Computed values

Formula & Symmetry & Case & Theory & Remark & Volume [Å³/atom] & experimental value \\
\hline
orthorhombic Ag$_{2}$Ga$_{2}$SeTe$_{3}$ & Fmm2 & - & PET-MAD-S 1.6 (machine-learned potential) & - & 25.4 & - \\
InB3N4 & Amm2 & +1.5% biaxial strain in the (010) plane & PET-OMAD-S (machine-learned potential) & - & 9.9 & - \\
Cl & Pbca & at 2 GPa & rVV10 & doubtful: it relaxed to a cell whose proportions differ from the given one's by over 8% & 23.5 & Cl (Cmce) at ambient pressure: volume 28.35 Å³/atom (100 K, diffraction) \\
orthorhombic Sb$_{2}$Te$_{3}$ & Fmm2 & - & r²SCAN+D3(BJ) & - & 33.5 & Sb2Te3 (R-3m): volume 31.97 Å³/atom (302 K, diffraction) \\
monoclinic Ir$_{2}$Ag$_{3}$Cu$_{2}$ & C2/m & - & MACE-MPA-0 (machine-learned potential) & - & 15.3 & - \\
trigonal TiNi$_{2}$Si$_{6}$ & P$\bar{3}$m1 & - & PBEsol & - & 14.0 & - \\
Se & C2221 & +0.5% uniaxial strain along [100] & rev-vdW-DF2 & - & 28.4 & unstrained Se (P21/c): volume 29.25 Å³/atom (150 K, diffraction) \\
W6NiGa & Pm-3 & - & PET-MAD-S 1.6 (machine-learned potential) & - & 15.1 & - \\
orthorhombic Zr$_{2}$Si & Pnma & +1.2% (001) biaxial strain & PBEsol & - & 19.4 & unstrained Zr2Si (I4/mcm): volume 19.39 Å³/atom (diffraction) \\
rhombohedral Co$_{3}$Al$_{2}$ & R$\bar{3}$m & - & PBEsol & - & 12.3 & - \\
TiMo4 & C2/m & +3% biaxial strain in the (010) plane & EAM (force field) & - & 16.6 & - \\
monoclinic GeF$_{4}$ & C2/c & - & rev-vdW-DF2 & doubtful: two programs disagree under rev-vdW-DF2 & 15.0 & GeF4 (I-43m): volume 16.50 Å³/atom (diffraction) \\